Mg3ZnO4 [P-43m] by rigid-ion Morse (force field) -> atomic volume 12.0 Å3/atom
Ti6In2O [P-3m1] by HSE -> atomic volume 16.0 Å3/atom
Al2BP3 [I-4m2] by PET-OMAD-S (machine-learned potential) -> atomic volume 17.2 Å3/atom
Hf4N2AsSb [P-6m2] by HSE03 -> atomic volume 16.0 Å3/atom
PbAsO2I [Cmcm] by vdW-DF3-opt1 -> atomic volume 20.5 Å3/atom
YScO4 [Cm], +2% isotropic strain within the (010) plane by MACE-MPA-0 (machine-learned potential) -> atomic volume 12.3 Å3/atom
Ag2ZnSnS4 [I-42m] by r²SCAN+rVV10 -> atomic volume 22.6 Å3/atom
TaGe2 [P6222], at 10 GPa by MS-PBEl -> atomic volume 15.1 Å3/atom [observed: TaGe2 (P6222) at ambient pressure: volume = 15.79 Å³/atom (diffraction)]
HfIr2 [Cmmm] by HSE -> atomic volume 15.9 Å3/atom
CdHgTe2 [R3m] by MACE-MPA-0 (machine-learned potential) -> atomic volume 36.9 Å3/atom
dicobalt carbide [Pnnm], -2.25% isotropic strain within the (001) plane by r²SCAN -> atomic volume 8.7 Å3/atom [observed: unstrained Co2C (Pnnm): volume = 9.38 Å³/atom (diffraction)]
LiCrSe2 [R3m] by r²SCAN+rVV10 -> atomic volume 19.8 Å3/atom
MgCdSeTe [R3m] by r²SCAN -> atomic volume 30.8 Å3/atom
MgCd3S3Se [P3m1] by DFT-LDA -> atomic volume 24.2 Å3/atom
In3Ga2As2Bi3 [R3m] by r²SCAN -> atomic volume 31.8 Å3/atom
AgCN [P6mm] by HSE06+D3 -> atomic volume 20.1 Å3/atom
Cd5ZnSSe5 [R3], -1% isotropic strain within the (0001) plane by r²SCAN -> atomic volume 26.9 Å3/atom
Mg6AuAg [I4/mmm] by BLYP -> atomic volume 21.2 Å3/atom
AlB3N2As2 [Cmm2] by r²SCAN -> atomic volume 10.7 Å3/atom
Nb6PtAg [Pm-3] by mBEEF -> atomic volume 17.1 Å3/atom
ZrNbRuN3 [P6322] by DFT-LDA -> atomic volume 10.6 Å3/atom
KCaBN2 [I-4m2] by N12 -> atomic volume 20.2 Å3/atom
LaAgSi [I41md], +1.2% isotropic strain within the (001) plane by HSE -> atomic volume 24.2 Å3/atom
Ca3Al2Te6 [R3], -1% isotropic strain within the (0001) plane by r²SCAN (remark: doubtful: it relaxed to a cell whose proportions differ from the given one's by over 8%) -> atomic volume 40.5 Å3/atom
vanadium diphosphide [C2/m], +1.6% axial strain in the [001] direction by r²SCAN -> atomic volume 13.8 Å3/atom
TiNi4Ga [Cmmm] by HSEsol -> atomic volume 12.0 Å3/atom
Zr6WPt [I4/mmm], pressurized to 3 GPa by r²SCAN+SOC -> atomic volume 20.2 Å3/atom
half-Heusler TiRhBi by vdW-DF3-opt2 -> atomic volume 20.2 Å3/atom
MoNiGa [Imma] by SOGGA -> atomic volume 12.7 Å3/atom
Ta3Mo5 [C2] by HSEsol -> atomic volume 15.9 Å3/atom
RhCu2In [Cmmm] by HSE -> atomic volume 14.4 Å3/atom
TlIrTe2 [P-3m1] by SG4 -> atomic volume 26.6 Å3/atom